Computed values

Nb<sub>2</sub>TiSnS<sub>8</sub> [P-1]
functional: HSE06+D3(BJ)
formation energy per atom: -1.07 eV/atom

Cd<sub>3</sub>MgSeTe<sub>3</sub> [Pmm2]
functional: DFT-PBEsol
remark: doubtful
static ε<sub>r</sub>: 10.6

Ge<sub>2</sub>N<sub>2</sub>O [Cmc2<sub>1</sub>]
functional: DFT-PBEsol
V/N: 13.9 A^3/atom
measured: volume 13.68 Å³/atom (diffraction)

Ta2W2Co [I4/mmm]
functional: DFT-HSE06
remark: not the ground state; without LO-TO splitting
highest-frequency Γ mode without LO–TO splitting: 218 cm^-1

Y3Sc2InN6 [C2/m], +1.2% uniaxial strain along [010]
functional: DFT-r2SCAN
remark: doubtful
relative permittivity ε<sub>r</sub> (electronic contribution, averaged over directions): 8.643
directionally averaged long-wavelength refractive index: 2.940

AgAlSe2 [P42/m]
functional: r²SCAN+D3(BJ)
calculated E<sub>g</sub>: 2.85 eV
measured: AgAlSe2 (I-42d): band gap 2.55 eV

Ti<sub>4</sub>ZrN<sub>4</sub> [I4/m]
functional: SevenNet-l3i5 (machine-learned potential)
VRH shear modulus G: 132.2 GPa
E<sub>VRH</sub>: 334.7 GPa
C<sub>11</sub>: 426.4 GPa
C<sub>12</sub>: 134.4 GPa
C<sub>13</sub>: 140.3 GPa
C<sub>33</sub>: 457.0 GPa

SrH<sub>2</sub>PbO<sub>2</sub>BrCl [Cm]
functional: DFT-HSE06
formation energy per atom: -1.66 eV/atom